We ran MACE-MPA-0 (machine-learned potential) on FePt in Imm2, no. 44 and found that its ΔH$_f$ is -0.19 eV/atom. When FePt (P4/mmm) is measured, the formation enthalpy is -46 kJ/mol (high-temperature direct synthesis calorimetry). We ran PBE+D3(BJ) on ordered GaTe$_{0.5}$Se$_{0.5}$ in P$\bar{3}$m1, no. 164 (+2.4% (0001) biaxial strain) and found that its lowest ω$_{opt}$(Γ) (< 0 if imaginary) is 12.83 cm-1. When La3AlC in Pm-3m (-3% biaxial strain in the (001) plane) is calculated with PBE+D3(BJ), the volume per atom is 26.5 Å^3/atom. We ran PBEsol+U on CrTaO$_4$ in Cmmm, no. 65 ((001)-plane biaxial strain: -3%, cell clamped out of plane) and found that its maximum spin magnetic moment on a single atom is 2.685 μ_B. When Cu4SnBi10 in R3m is calculated with PBE, the calculated VBM–CBM gap is 0.00 eV. We ran revTPSS on Mn$_4$HgPb in P$\bar{6}$m2, no. 187 (-1.2% (10$\bar{1}$0) biaxial strain) and found that its magnetic moment is 0.04 Bohr magnetons per atom. When a nanosheet of Ti$_2$Sn$_2$WSe$_{10}$ is calculated with PBE, the electron work function is 5.41 eV. We ran PBE on B$_3$P$_2$Sb in Imm2, no. 44 and found that its bulk modulus B is 137 GPa. When BiTlCo$_2$O$_6$ in P4mm, no. 99 is calculated with PBE+U, the maximum spin magnetic moment on a single atom is 2.890 μ_B. When K8Te3Se in Pm-3m is calculated with PBE+D3(BJ), the ΔH$_f$ is -1.04 eV/atom. When InGaAlN$_3$ in Cm, no. 8 is calculated with r2SCAN, the VRH shear modulus G is 94.65 GPa, the polycrystalline Young's modulus (Hill) is 241.5 GPa, the Voigt-Reuss-Hill Poisson ratio ν$_{VRH}$ is 0.276, the empirical-model Hv is 14.29 GPa and the longitudinal wave speed c$_L$ in a polycrystal is 7.313 km s⁻¹. We ran SevenNet-l3i5 (machine-learned potential) on Ge$_2$SiN$_4$ in P2$_1$/m, no. 11 (ε_[100] = -1%, uniaxial) and found that its E$_{strain}$ is 0.756 meV atom⁻¹ and its applied uniaxial stress (σ > 0 for tension) is -1.994 GPa. We ran PBEsol on spinel ZnCr$_2$Se$_4$ (ε_[111] = -2.4%, uniaxial) and found that its maximum spin magnetic moment on a single atom is 3.176 μ_B. Experiment gives ZnCr2Se4 (Fd-3m) an ordered moment of 3.04 μB (for Cr, at 1.5 K, by neutron diffraction, on a powder). We ran PBE on MoSiC2 in P3m1 and found that its single-crystal elastic constant C33 is 440.2 GPa, its single-crystal elastic constant C44 is 76.80 GPa, its Voigt-Reuss-Hill Poisson ratio ν$_{VRH}$ is 0.293, its longitudinal wave speed c$_L$ in a polycrystal is 8.143 km s⁻¹, its v$_t$ (polycrystal) is 4.403 km s⁻¹ and its Debye temperature (elastic) is 643.8 K. We ran HSE06 on cubic diamond (C) and found that its calculated VBM–CBM gap is 5.76 eV. Measurements on it find a band gap of 5.4 eV (diamond, 300 K). We ran GW (G0W0 from PBEsol) on theta-Al$_2$O$_3$ in C2/m, no. 12 (+1.5% (001) biaxial strain) and found that its calculated VBM–CBM gap is 6.80 eV. Measurements on unstrained Al2O3 (θ, C2/m) find a band gap of 7.4 eV. We ran SCAN on Zr3CN2 in P-3m1 and found that its density of states within about 0.2 eV of the Fermi energy is 0.286 states/eV per atom. When LaYO$_3$ in P3m1, no. 156 ((0001)-plane biaxial strain: +2.4%, cell clamped out of plane) is calculated with PET-OMat-S (machine-learned potential), the E$_{strain}$ is 17.08 meV atom⁻¹ and the average in-plane normal stress (+ tensile, − compressive) is 7.030 GPa. We ran revPBE on Nb$_2$O$_5$ in Cmmm, no. 65 and found that its calculated VBM–CBM gap is 1.51 eV. Experiment gives Nb2O5 (phase not stated) a band gap of 3.4 eV (approximate). We ran PBEsol on LiBiO$_2$ in R$\bar{3}$m, no. 166 and found that its calculated VBM–CBM gap is 1.10 eV. When Mg$_2$CdGe$_3$O$_6$ in Cm, no. 8 is calculated with rSCAN (remark: doubtful), the directionally averaged hole effective mass (harmonic mean) is 1.827 m₀. When Zr$_3$VN in Cmcm, no. 63 is calculated with PET-OMat-S (machine-learned potential), the ΔH$_f$ is -0.65 eV/atom. When ordered Hf$_{0.5}$Zr$_{0.5}$S$_2$ in P2$_1$/m, no. 11 is calculated with PBE, the volume per atom is 20.4 Å^3/atom. When W$_2$MoReS$_8$ in P3m1, no. 156 ((0001)-plane biaxial strain: -2.4%, cell clamped out of plane) is calculated with PBE+D3(BJ), the mean nearest-neighbour (NN) spacing is 2.392 Å, the min. Mo–1NN distance is 2.383 Å and the longest Mo bond length in the first coordination shell is 2.384 Å.